Simulation summary

* ordered PtGe0.5Si0.5 (Pm, #6): PET-OMat-S (machine-learned potential) formation enthalpy -0.49 eV per atom
* ordered Ga0.5In0.5Sb (P3m1, #156), +2% (0001) biaxial strain, out-of-plane dimension fixed: LDA average DOS within approximately ±0.2 eV of the Fermi level 0.039 states/eV per atom, mean in-plane normal stress in the tension-positive convention 2.174 GPa
* Pb2RuZrO6 (I4/m, #87), same cell size and shape as Pb2RuTiO6: PBEsol calculated VBM–CBM gap 0.00 eV
* ordered GaTe0.5Se0.5 (P-3m1, #164), -1.2% [0001] uniaxial strain: PBE+D3(BJ) avg. transverse strain εT 0.141 %
* Fe (Fm-3m, #225), +0.8% biaxial strain parallel to (001): PBEsol (remark: doubtful) density 9.344 g/cm³, average nearest-neighbor distance 2.406 Å, smallest first-neighbour distance of iron 2.406 Å, maximum distance from Fe to its first-shell neighbors 2.425 Å, out-of-plane strain normal to (001) -0.799 %; vs lab value: unstrained Fe (alpha, Im-3m): density = 7.874 g/cm³
* BaGa2Al2 (C2/m): rVV10 (remark: doubtful: it includes the strain energy of another functional's geometry) formation enthalpy -0.33 eV per atom
* MgHg2Zn5Te8 (P3m1): PBE (remark: doubtful: the gap is so narrow that the bands may be inverted) electron effective mass 0.04 m0
* ordered SnS0.5Se0.5 (R-3m, #166): LDA mean atomic volume 24.4 A^3/atom
* CaVPbO5 (C2/m): PBE+U unit-cell parameter a 12.49 Å, cell parameter along the b axis 5.703 Å, lattice constant c 6.748 Å, cell angle beta (conventional cell) 107.6 deg
* InGe2NbO6 (P4/mmm, #123): r2SCAN (remark: doubtful: it includes the strain energy of another functional's geometry) formation enthalpy -1.42 eV per atom
* ordered Mo0.5W0.5N (P-6m2, #187), +1.6% biaxial strain parallel to (10-10): r2SCAN average DOS within approximately ±0.2 eV of the Fermi level 0.542 states/eV per atom
* BaGeF6 (R-3m, #166), +1.6% biaxial strain parallel to (0001): TPSS mean atomic volume 14.5 A^3/atom; vs lab value: unstrained BaGeF6 (R-3m): volume = 13.63 Å³/atom (diffraction)
* ordered Ba0.75Sr0.25Te (Pm-3m, #221): LDA harmonic average of the effective mass of holes over crystal directions 0.322 m0
* LuHf2Zr (Pmm2): LDA formation enthalpy 0.02 eV per atom
* ordered Hf0.5Ti0.5Br4 (P2, #3): PET-MAD-S 1.6+D3(BJ) (machine-learned potential) formation enthalpy -1.68 eV per atom
* Pb3SnS4 (P4/mmm, #123): PBEsol formation enthalpy -0.52 eV per atom